First-principles data

Ba₂SrSn₃O₉ (space group P3̄m1, No. 164)
functional: RPBE
volume per atom: 15.1 Å³ per atom

LaRuCo₂Ga₆ (space group Cmcm, No. 63)
functional: DFT (PBE)
largest on-site spin moment: 0.540 μ_B

MnSi (space group P2₁3, No. 198), keeping the RhSi lattice
functional: DFT (LDA)
magnetic moment: 0.65 Bohr magnetons per atom
experiment: unstrained MnSi (P213): saturation moment per atom = 0.2 μB (below Curie temperature)

La₂O₃ (space group P6/mmm, No. 191), starting from the P6̄2m structure
functional: GW (G0W0 from PBE)
calculated band gap: 2.60 eV
experiment: La2O3 (P-3m1): band gap = 6.0 eV (indirect, approximate)

HfTiN2 (space group P-3m1)
functional: DFT (r2SCAN)
density: 9.988 g/cm^3
average nearest-neighbour interatomic distance: 2.188 Å
cell parameter a: 3.043 Å
lattice parameter c: 10.55 Å
average of the 6 shortest interatomic distances from the Ti site: 2.169 Å

NaCl-type AgF
functional: PW91+SOC
average v_F: 2.094 10⁵ m/s

Sn₂GeSe₆ (space group P3̄1m, No. 162)
functional: TASK
electron band mass: 0.38 m₀

2H-CuInO2 (space group P63/mmc)
functional: DFT (PBEsol)
cell parameter a: 3.310 Å
lattice parameter c: 11.54 Å
density: 6.380 g/cm^3
average nearest-neighbour interatomic distance: 1.915 Å
shortest O–X distance (X in the first shell): 1.824 Å
distance from oxygen to the furthest atom in its first coordination sphere: 1.824 Å

IrMoO₄ (space group Cmmm, No. 65), pressurized to 20 GPa
functional: DFT (PBE)
remark: not the ground state
electronic density of states at the Fermi level N(E_F): 0.344 states/eV per atom
DOS spin polarization near E_F: 23.13 %
largest on-site spin moment: 0.531 μ_B

SrNi₂As₂ (space group P4/nmm, No. 129)
functional: DFT (PBEsol)
remark: doubtful: it includes the strain energy of another functional's geometry
ΔH_f: -0.67 eV per atom

MoTaW₂ (space group Cmm2, No. 35)
functional: DFT (PBEsol)
ΔH_f: -0.07 eV per atom

RuNiSi₄ (space group R3̄m, No. 166), pressurized to 7.5 GPa
functional: DFT (LDA)
electronic DOS in a window of about ±0.2 eV centered on the Fermi energy: 0.331 states/eV per atom

TaRuCoAl (space group P4mm, No. 99), pressurized to 4 GPa
functional: DFT (PBEsol)
volumetric strain: -1.703 %

WMoS4 (space group R3m), +2% uniaxial strain along [11-20]
functional: PBE+D3(BJ)
volume per atom: 17.5 Å³ per atom

GeSiCSn (space group P3m1, No. 156), uniaxial strain ε = -2.4% along [112̄0]
functional: PET-OMat-S (machine-learned potential)
total energy per atom referenced to zero strain: 4.979 meV/atom
applied uniaxial stress (σ > 0 for tension): -3.531 GPa

In₂O (space group Pn3̄m, No. 224)
functional: r2SCAN+D3(BJ)
electronic DOS in a window of about ±0.2 eV centered on the Fermi energy: 0.413 states/eV per atom

MgHgSe2 (space group R3m), -0.8% biaxial strain in the (0001) plane
functional: MACE-MPA-0 (machine-learned potential)
total energy per atom referenced to zero strain: 0.931 meV/atom
average of the two in-plane principal stresses (tension taken as positive): -0.649 GPa

LuBa₂Cu₃O₆ (space group P4/mmm, No. 123), (001) plane strained biaxially by -2.4%
functional: AM05
remark: doubtful: the average over energy may be far from the value at the Fermi level itself, and can even change the other way
electronic DOS in a window of about ±0.4 eV centered on the Fermi energy: 0.358 states/eV per atom

Na₄RuIrO₆ (space group C2, No. 5)
functional: vdW-DF-cx
largest on-site spin moment: 1.437 μ_B

W₃MoSe₇Te (space group Cm, No. 8), +3.38% [001]/[010] shear strain
functional: DFT (PBE)
remark: doubtful
electron band mass: 0.60 m₀

TaNbW2 (space group P2/m), -1% uniaxial strain along [100]
functional: DFT (PBEsol)
cell parameter a: 2.751 Å
b-axis length: 4.547 Å
lattice parameter c: 5.324 Å
density: 16.23 g/cm^3
average nearest-neighbour interatomic distance: 2.751 Å
shortest Ta–X distance (X in the first shell): 2.751 Å

SrTiO3 (space group Amm2), +0.8% uniaxial strain along [100]
functional: DFT (r2SCAN)
lowest optical-branch frequency at the BZ center (negative for an imaginary mode): -121.7 cm⁻¹
mean electronic dielectric constant ε_∞: 5.559
directionally averaged long-wavelength refractive index: 2.358
experiment: unstrained SrTiO3 (cubic perovskite, Pm-3m): electronic permittivity = 5.1 (single crystal, ellipsometry); unstrained SrTiO3 (cubic, Pm-3m): refractive index = 2.41 (mean index)

Ag₄FeSbO₆ (space group C2/c, No. 15)
functional: PBE+U
cell parameter a: 12.82 Å
b-axis length: 10.35 Å
lattice parameter c: 5.434 Å
conventional-cell β: 100.3 °

rock-salt MgS (space group Fm-3m)
functional: TASK
orientationally averaged effective hole mass (harmonic average): 0.578 m₀

Ga₂BiAlO₆ (space group Cm, No. 8)
functional: DFT (r2SCAN)
ΔH_f: -2.03 eV per atom

CuIn₂ (space group P3̄m1, No. 164)
functional: DFT (PBEsol)
cell parameter a: 3.322 Å
lattice parameter c: 6.295 Å
density: 8.095 g/cm^3
average nearest-neighbour interatomic distance: 2.689 Å
shortest In–X distance (X in the first shell): 2.689 Å
distance from indium to the furthest atom in its first coordination sphere: 2.689 Å

Cs2Ag2TiTe4 (space group P42/mcm)
functional: DFT (PBEsol)
volume per atom: 34.2 Å³ per atom

LaMnGe₃ (space group P6₃/mmc, No. 194)
functional: DFT (PBE)
cell parameter a: 6.224 Å
lattice parameter c: 5.751 Å

GaScO₃ (space group R32, No. 155)
functional: DFT (PBE)
electron band mass: 0.45 m₀

Al2PAs (space group Cm), on the lattice of Ga2PAs
functional: DFT (PBEsol)
calculated direct gap E_g,dir: 1.578 eV

orthorhombic CaTiO3 (space group Pnma), -0.5% uniaxial strain along [001]
functional: DFT (PBEsol)
volume per atom: 11.0 Å³ per atom
experiment: unstrained CaTiO3 (Pnma): volume = 11.18 Å³/atom (298 K, diffraction)

ordered MoSe₀.₅S₁.₅, ultrathin sheet
functional: PW91
electron band mass: 0.52 m₀